{"compound": "Mn2Co3Si", "space_group": "Cmmm, #65", "method": "r²SCAN", "volume [Å³ per atom]": 11.2}
{"compound": "La2MgNiO6", "space_group": "R-3", "method": "HSE", "computed band gap [eV]": 2.77}
{"compound": "CsBaPS4", "space_group": "Pnma", "method": "HSE", "computed least direct gap [eV]": 3.50}
{"compound": "RbK2Au3Sb2", "space_group": "R-3m, #166", "method": "r2SCAN+rVV10", "volume [Å³ per atom]": 30.1}
{"compound": "Fe3Si (triiron silicide)", "space_group": "Fm-3m, #225", "method": "r²SCAN", "energy of formation [eV per atom]": -0.20, "measured": "formation enthalpy = -103.2 kJ/mol (298 K, calorimetry by Sommer)"}
{"compound": "MgSe2O5 (magnesium diselenite)", "space_group": "Pbcn, #60", "method": "r²SCAN", "volume [Å³ per atom]": 13.4}
{"compound": "chalcophanite (ZnMn3O7·3H2O)", "method": "r2SCAN+U+rVV10", "density [g/cm³]": 3.94, "energy above competing phases [meV/atom]": -2, "measured": "density = 4 g/cm³ (chalcophanite)"}
{"compound": "ThHg2Sn(331) surface", "space_group": "Fm-3m, #225", "method": "r²SCAN", "surface energy [J/m²]": 0.51}
{"compound": "PbSb2O6-type calcium metaantimonate", "space_group": "P-31m, #162", "method": "evGW0", "computed band gap [eV]": 5.93, "measured": "band gap = 3.6 eV (layered structure)"}
{"compound": "chalcopyrite magnesium silicon diphosphide", "space_group": "I-42d, #122", "method": "r²SCAN", "energy of formation [eV per atom]": -0.53}
{"compound": "SiPN3(101) surface", "space_group": "Pmn2_1, #31", "method": "r2SCAN+rVV10", "surface energy [J/m²]": 1.67}
{"compound": "Ba2H3Br", "space_group": "P-3m1, #164", "method": "r²SCAN", "shear modulus [GPa]": 18, "Young's modulus [GPa]": 46}
{"compound": "LaNi3Rh2", "space_group": "Cmmm, #65", "method": "r²SCAN", "density [g/cm³]": 9.45, "energy above competing phases [meV/atom]": 36, "cohesive energy [eV/atom]": 5.12, "states at Fermi level [per eV per atom]": 1.00}
{"compound": "Na2Mg3F8", "space_group": "C2/m, #12", "method": "diffusion Monte Carlo on cohesion (with LDA's fixed nodes, against r2SCAN)", "correction by diffusion Monte Carlo to the cohesive energy [eV per atom]": -0.03}
{"compound": "Rb2CoF4", "space_group": "I4/mmm, #139", "method": "r²SCAN", "density [g/cm³]": 4.35, "energy above competing phases [meV/atom]": -21, "cohesive energy [eV/atom]": 4.09}
{"compound": "C40 CrSi2", "space_group": "P6222", "method": "r²SCAN", "density [g/cm³]": 5.17, "energy above competing phases [meV/atom]": 21, "cohesive energy [eV/atom]": 4.51, "measured": "density = 4.99 g/cm³ (298 K, X-ray density)"}